formula  symmetry  case  observed  functional  remark  result
AlInO5Zn2  P63/mmc, No. 194  (0001) biaxial strain, ε = +1%  -  r²SCAN+rVV10  -  computed VBM–CBM gap 2.12 eV
ordered Cd0.5Zn0.5S0.5Se0.5  Pmm2, No. 25  (010) biaxial strain, ε = +2%  Cd0.5Zn0.5S0.5Se0.5 (wurtzite, P63mc): band gap = 2.45 eV (film, 300 K, optical transmission)  HSE06@PBE  -  computed VBM–CBM gap 1.74 eV
MgO2Sn  P4/nmm, No. 129  -  -  rev-vdW-DF2  -  formation enthalpy -1.99 eV atom⁻¹
CaCO3  Pnma  -  -  HSE06@PBE  -  computed VBM–CBM gap 6.93 eV
Fe7MnPt8  Cmmm, No. 65  -  -  AM05  -  density of states within about 0.4 eV of the Fermi energy 0.812 states/eV per atom; spin polarization P close to the Fermi level -27.09 %; max. atomic spin moment ms 3.374 Bohr magnetons
hexagonal WO3  P6/mmm  at 3 GPa  -  DFT (r2SCAN)  -  mh* (harmonic average over directions) 1.854 m0
NZr3  R-3c, No. 167  (0001) biaxial strain, ε = -0.75%  -  DFT (r2SCAN)  -  volume 18.1 Å^3/atom
CoPd  R-3m, No. 166  uniaxial [0001] strain of -1%  -  DFT (PBEsol)  -  a 2.649 Å; unit-cell parameter c 12.58 Å; volumetric mass density 10.78 g/cc; average nearest-neighbor distance 2.595 Å; min. Pd–1NN distance 2.595 Å; longest center-to-vertex distance in the Pd coordination polyhedron 2.649 Å
RbV3Ge2O9  P63/mmc  -  -  DFT (r2SCAN)  -  total magnetic moment per atom 0.40 μB per atom
Pb3SSeTe  P3m1, No. 156  -  -  DFT (PBEsol)  without LO-TO splitting  highest-frequency Γ mode without LO–TO splitting 189 cm^-1
ScInN2  C2/m  +0.8% biaxial strain in the (001) plane  -  DFT (PBEsol)  -  a 21.39 Å; length of lattice vector b 3.254 Å; unit-cell parameter c 5.570 Å; volumetric mass density 6.467 g/cc; average nearest-neighbor distance 2.273 Å; min. Sc–1NN distance 2.233 Å
IrNb2O8Ru  Cmmm, No. 65  uniaxial [010] strain of +1.5%  -  DFT (PBE)  -  longest center-to-vertex distance in the O coordination polyhedron 2.066 Å; mean transverse strain ε_trans -0.228 %
F6PdRb2  Fm-3m, No. 225  (001) biaxial strain, ε = -2%  -  HSE06@PBE  -  computed VBM–CBM gap 4.41 eV
AlCa3Fe2Si3  P63/mmc, No. 194  -  -  DFT (PBE)  -  computed k-mesh bandgap (can be wider than the actual bandgap, values under 0.1 eV given as 0) 0.00 eV
Sb2Te3  -  2D slab  -  DFT (PBEsol)  without LO-TO splitting  highest-frequency Γ mode without LO–TO splitting 179 cm^-1
Ca2O6RuZr  C2/m, No. 12  -  -  DFT (PBE)  -  formation enthalpy -2.55 eV atom⁻¹